Computed values

In experiments on CdCl2 (R-3m), the band gap is 6.4 eV (single crystal, near-normal-incidence reflectance). Calculations on CdCl2 in R-3m (structure relaxed with r2SCAN+rVV10) with G0W0 from r²SCAN yield a theoretical smallest direct gap of 6.19 eV.
As measured, Ag2Nb(S2)(P2S6) (Pnma) has a volume of 20.92 Å³/atom (diffraction). Calculations on Ag2Nb(S2)(P2S6) in Pnma with RPBE (remark: it relaxed far from the starting structure) yield a mean atomic volume of 27.1 Å³ per atom.
As measured, Cr3Si (Pm-3n) has a C44 of 129 GPa. With MS2, we obtain for Cr3Si in Pm-3n a single-crystal elastic constant C33 of 541 GPa, a single-crystal elastic constant C44 of 146 GPa and a single-crystal elastic constant C66 of 146 GPa.
Experimentally, NaSc(SeO3)2 (Pnma) has an optical gap of 5.5 eV (298 K, UV-vis diffuse reflectance). Calculations on NaSc(SeO3)2 in Pnma with HSE06 yield a theoretical smallest direct gap of 5.52 eV.
With r2SCAN, we obtain for NaSmP2S6 in P2_1/c an a-axis length of 11.732 Å, a unit cell dimension b of 7.359 Å, a c-axis lattice parameter of 11.121 Å and an interaxial angle β of 111.87 deg.
Measurements on CdS (F-43m) find a highest zone-centre phonon of 246 cm⁻¹ (film, 4.1 nm, 100 K, in situ resonant Raman). Calculations on wurtzite CdS with PBE (remark: without LO-TO splitting) yield a highest Γ-point phonon frequency of 280 cm-1.
As measured, CoF2 (P42/mnm) has a volume of 11.68 Å³/atom (diffraction). Calculations on rutile CoF2 with PBE+D3 (remark: D3 may have made this false) yield a mean atomic volume of 11.8 Å³ per atom.
With HSEsol, we obtain for Sb2O5 in C2/c a theoretical smallest direct gap of 2.61 eV.
In the lab, RhSn2 (I4/mcm) shows a volume of 19.25 Å³/atom (diffraction). With vdW-DF-cx, we obtain for RhSn2 in I4/mcm a mean atomic volume of 19.5 Å³ per atom.
When Co2B (I4/mcm) is measured, the volume is 8.85 Å³/atom (diffraction). Calculations on Co2B in I4/mcm with revPBE+D3 yield a mean atomic volume of 8.4 Å³ per atom.
In the lab, MgAg (Pm-3m) shows a C11 of 87.2 GPa (beta', single crystal, 77 K) and a C12 of 56.35 GPa (single crystal, 300 K, ultrasonic pulse-echo). Calculations on B2 MgAg in Pm-3m with PBEsol yield an orientation-averaged shear modulus G of 31.7 GPa, an effective isotropic Young modulus Y of 83.0 GPa, a Poisson's ratio (polycrystalline average) of 0.311, a single-crystal elastic constant C11 of 90.6 GPa, a single-crystal elastic constant C12 of 64.3 GPa and a single-crystal elastic constant C13 of 64.3 GPa.
In the lab, V3Ir (Pm-3n) shows a = 4.785 Å (Cr3Si type). Calculations on A15 V3Ir with optB88-vdW yield an a-axis length of 4.775 Å.
In experiments on BaMn2As2 (I4/mmm), the Debye temperature is 246 K (tetragonal ThCr2Si2-type, calorimetric, low-temperature heat capacity). With r2SCAN, we obtain for BaMn2As2 in I4/mmm a P-wave velocity of 4.02 km/s, a shear-wave speed of 2.28 km/s and a Debye temperature TD of 262 K.
As measured, Ni2SiO4 (Fd-3m) has a bulk modulus of 223 GPa (spinel). With HSE06, we obtain for Ni2SiO4 in Fd-3m a bulk modulus B of 223 GPa.
With AM05, we obtain for Na6Si3OS8 in P2_1/c an a-axis length of 6.860 Å, a unit cell dimension b of 14.462 Å, a c-axis lattice parameter of 17.640 Å and an interaxial angle β of 111.64 deg.
With r²SCANh, Reuss's bound, as under hydrostatic pressure, we obtain for matlockite-type PbBrF a bulk modulus B of 33 GPa.
In experiments on Li2Te (Fm-3m), a = 6.51 Å (cF12). With optB88-vdW, we obtain for antifluorite Li2Te in Fm-3m an a-axis length of 6.506 Å.
Calculations on CeVO4 in I41/amd with revPBE yield a single-crystal elastic constant C33 of 251 GPa, a single-crystal elastic constant C44 of 37.0 GPa and a single-crystal elastic constant C66 of 11.9 GPa.
As measured, LuNi (Pnma) has a formation enthalpy of -94.59 kJ/mol (powder, high-temperature direct synthesis calorimetry). Calculations on LuNi in Pnma with r²SCAN0 yield a heat of formation of -0.32 eV/atom.
Calculations on α-BiB3O6 in C2 with vdW-DF-cx yield an orientation-averaged shear modulus G of 32.1 GPa, an effective isotropic Young modulus Y of 77.7 GPa, a Poisson's ratio (polycrystalline average) of 0.211, a single-crystal elastic constant C11 of 226 GPa, a single-crystal elastic constant C12 of 59.8 GPa and a single-crystal elastic constant C13 of 66.5 GPa.
Experiment gives CsNbB2O6 (Pmn21) a volume of 14.58 Å³/atom (diffraction). With r²SCANh, we obtain for CsNbB2O6 in Pmn21 a mean atomic volume of 14.7 Å³ per atom.
With BLYP, we obtain for half-Heusler ZrCoSb in F-43m a theoretical smallest direct gap of 1.70 eV.
Calculations on Ba3MgTa2O9 in P-3m1 with PBE yield a heat of formation of -3.01 eV/atom.
Calculations on wurtz-stannite AgCd2GaS4 with HSE06 yield a heat of formation of -0.70 eV/atom.
With BEEF-vdW, we obtain for cubic Laves phase GdRh2 a mean atomic volume of 18.5 Å³ per atom.
Calculations on VMoO5 in P4/n with r²SCAN+D3 (remark: D3 may have made this false; in its own antiferromagnetic order) yield a net spin moment of 0.00 Bohr magnetons per atom.
Experimentally, TiAg (P4/nmm) has a = 2.903 Å. With optB86b-vdW, we obtain for B11 TiAg in P4/nmm an a-axis length of 2.892 Å and a c-axis lattice parameter of 8.104 Å.
As measured, MgAl2O4 (Fd-3m) has a refractive index of 1.72 (mean index). Calculations on MgAl2O4 spinel in Fd-3m (on the r2SCAN structure) with r²SCAN with independent particles and HSE06's gap, at long wavelengths yield a refractive index (RI) of 1.67 and a birefringence magnitude of 0.000.
As measured, CrCl3 (P3212) has a volume of 22.60 Å³/atom (diffraction). With LAK, we obtain for monoclinic CrCl3 a mean atomic volume of 23.1 Å³ per atom.
In experiments on Hg3AsS4Cl (P63mc), the optical gap is 2.41 eV (taken as an indirect gap, at room temperature, from a Tauc plot of absorption, on a single crystal). With HSE06, we obtain for Hg3AsS4Cl in P6_3mc a theoretical energy gap of 2.52 eV.
In the lab, Bi2ZnB2O7 (Pba2) shows a static permittivity of 18.5 (orthorhombic, single crystal, 298 K, component eps22, constant stress). Calculations on Bi2ZnB2O7 in Pba2 with PBE+D3 yield a total (electronic + ionic) dielectric constant of 20.6.
Calculations on fluorite-type LaH2 with BLYP yield a net spin moment of 0.00 Bohr magnetons per atom.